Computed values

RPBE run on SnGeSe2, 2D sheet finished: calculated minimum direct band gap = 1.437 eV
DFT-PBE run on ReWSe4 [P-6m2] finished: net spin moment = 0.1 Bohr magnetons per atom
PBE+U run on RbGdSiSe4 [P212121] finished: unit-cell parameter a = 6.756 Å, lattice constant b = 7.058 Å, c lattice constant = 18.06 Å
PBE+D3(BJ) run on SbVTe4 [Pmn2_1], -1% biaxial strain in the (001) plane finished: atomic volume = 26 Å^3/atom
DFT-r2SCAN run on B33 PtHf [Cmcm] finished: atomic volume = 19 Å^3/atom [observed: PtHf (Pm-3m): volume 16.85 Å³/atom (diffraction)]
r2SCAN+D3(BJ) run on AlIn5P6 [Cm], +3% uniaxial strain along [001] finished: hole effective mass m_h* harmonically averaged over directions = 0.207 mₑ
WC run on TaTiSr2O6 [P4/mmm], -3% uniaxial strain along [100] finished: atomic volume = 12 Å^3/atom
LAK run on Ti2HfN2O [I4mm] finished: electronic density of states near the Fermi level (within about 0.2 eV) = 0.449 states/eV per atom
GFN1-xTB (tight binding) run on Ge7Si [C2/m], +1% biaxial strain in the (001) plane, other dimensions held finished: E(ε) − E(0) = 2.391 meV atom⁻¹, avg. in-plane stress (+ = tension) = 1.490 GPa
PBE+D3(BJ) run on CsCl-type CsBr finished: mean electronic dielectric constant ε_∞ = 3.038, long-wavelength refractive index n_∞ averaged over polarisation directions = 1.743, birefringence Δn (n_e − n_o) = 0.000 [observed: electronic permittivity 2.78 (CsCl structure, 290 K), refractive index 1.66 (mid-IR optics)]
PBE+D3(BJ) run on Ag4ClI3 [P3m1], +2% uniaxial strain along [11-20], other dimensions held finished: m_e* = 0.24 mₑ
SevenNet-l3i5 (machine-learned potential) run on ScInSi2O7 [C2], -1% biaxial strain in the (001) plane finished: E(ε) − E(0) = 1.585 meV atom⁻¹, avg. in-plane stress (+ = tension) = -2.107 GPa
DFT-PBEsol run on WTa [Cmm2] finished: unit-cell parameter a = 3.198 Å, lattice constant b = 4.581 Å, c lattice constant = 13.56 Å, mass density = 18.29 g/cm3, ⟨d_NN⟩ = 2.740 Å
r2SCAN+D3(BJ) run on alpha-NaOH [Cmcm] (remark: doubtful) finished: hole effective mass m_h* harmonically averaged over directions = 1.553 mₑ
MACE-MPA-0 (machine-learned potential) run on TlMn2V [Fm-3m], on the lattice of VMn2Al finished: K_0 = 320 GPa
HSE06@PBE run on Zn3Mg3S5Se [P3m1], -2.25% uniaxial strain along [11-20] finished: calculated band gap = 2.8 eV